Calculated properties

formula, space group, system, measured, functional, remark, K0 [GPa]
AuAl2, Fm-3m, on the lattice of AuGa2, -, MACE-MPA-0 (machine-learned potential), -, 68
K4PI, R-3m, -, -, PET-OMAD-S (machine-learned potential), "doubtful: differences from other cells or methods may come from unequal k-meshes, smearings or other settings", 10
Cd7S2Se5, R-3m, -, -, MACE-MPA-0 (machine-learned potential), -, 61
YAlN2, R3m, -, -, PET-OMAD-S (machine-learned potential), -, 133
NiCo2Te4, Fd-3m, -, -, DFT-LDA, -, 106
ordered Sn0.5Ge0.5S, P4/mmm, -, -, DFT-LDA, -, 67
hcp Co, P63/mmc, -, bulk modulus 185 GPa (compressibility), AM05, -, 245
B2 NiAl, Pm-3m, -, bulk modulus 166 GPa, DFT-LDA, -, 190
BaGe2O5, P-1, -, -, SevenNet-0 (machine-learned potential), -, 71
Hg3Zn2CdS3Se3, P31m, -, -, PET-OMAD-S (machine-learned potential), -, 58
SnSi6C7, R3m, -, -, PET-OMat-S (machine-learned potential), -, 186
SnSi5, Imm2, on the lattice of GeSi5, -, DFT (PBEsol), -, 112
Mo2Ni3Ag3, Pm, -, -, PET-OMat-S (machine-learned potential), -, 138
Na3PAs2I2, Fmm2, -, -, PET-OMAD-S (machine-learned potential), -, 11
Ti2Rh5Co2Al5, P4mm, -, -, SevenNet-l3i5 (machine-learned potential), -, 202
cubic perovskite PbSnO3, Pm-3m, -, -, DFT (PBE), -, 146
In2GaAlO6, R3, -, -, DFT (PBEsol), -, 195
Ag3NbSe4, Imm2, -, -, PET-OMAD-S (machine-learned potential), -, 21
cubic ZrN, -, -, bulk modulus 248 GPa, AM05, -, 270
Sc2Se2Te, I-4m2, -, -, SevenNet-0 (machine-learned potential), doubtful: the cell is unstable against strain in DFT, 52
cubic perovskite KNbO3, -, -, KNbO3 (Amm2): bulk modulus 142 GPa (high-pressure X-ray diffraction), MACE-MPA-0 (machine-learned potential), -, 159
Ag2YInSe4, I-4, -, -, SevenNet-l3i5 (machine-learned potential), -, 43
InLiMn2O4, Pmm2, -, -, SevenNet-0 (machine-learned potential), -, 119
MoSn2, P6222, -, -, DFT-LDA, -, 146
YInN2, P4/mmm, -, -, DFT (PBEsol), -, 166
Tl2PbSe3, C2/m, -, -, PET-OMAD-S (machine-learned potential), -, 46
ordered In0.5Ga0.5Se, R3m, -, -, PBE+D3, -, 30
wurtzite GaAs, P63mc, -, "GaAs (cubic, F-43m): bulk modulus 75 GPa", PW91, -, 61
hcp La, -, started as hcp, "La (4-layer polytype, P63/mmc): bulk modulus 27.9 GPa (CRC handbook value)", DFT (PBEsol), -, 27
Au5Cu3Sn8, C2/m, -, -, MACE-MPA-0 (machine-learned potential), -, 73
ZrTiI8, P2, -, -, PET-OMAD-S+D3(BJ) (machine-learned potential), -, 19
fluorite TiO2, Fm-3m, -, "TiO2 (rutile, P42/mnm): bulk modulus 206 GPa", DFT (PBEsol), -, 270